When AlBCu<sub>2</sub>S<sub>4</sub> in Fmm2, orthorhombic is calculated with DFT-PBEsol, the volume is 15.9 A^3/atom.
Measurements on C6H2B2Cl2O4 (P-1) at ambient pressure find a volume of 13.04 Å³/atom (100 K, diffraction). We ran rVV10 on C<sub>6</sub>H<sub>2</sub>B<sub>2</sub>Cl<sub>2</sub>O<sub>4</sub> in P-1, triclinic (at 2 GPa) and found that its volume is 11.4 A^3/atom.
When C<sub>3</sub>Mo<sub>4</sub>Ta<sub>2</sub> in C2/m, monoclinic (-1.6% biaxial strain in the (001) plane) is calculated with DFT-PBEsol, the volume is 12.5 A^3/atom.
We ran DFT-PBEsol on Sr2TaNO3 in Immm and found that its volume is 14.6 A^3/atom.
We ran DFT-PBEsol on Cs<sub>2</sub>Cu<sub>2</sub>Te<sub>4</sub>Zr in P2, monoclinic (C222 order with 50% unlike pairs) (remark: doubtful: it relaxed to a cell whose proportions differ from the given one's by over 8%) and found that its volume is 32.8 A^3/atom.
We ran MACE-MPA-0 (machine-learned potential) on Al<sub>4</sub>Co<sub>3</sub>Fe in P4/mmm, tetragonal and found that its volume is 11.6 A^3/atom.
We ran HSE06+D3 on CdSn2ZnO4 in Imm2 and found that its volume is 17.0 A^3/atom.
When GaRu<sub>4</sub>Y<sub>4</sub> in C2/m, monoclinic is calculated with r2SCAN+rVV10, the volume is 21.1 A^3/atom.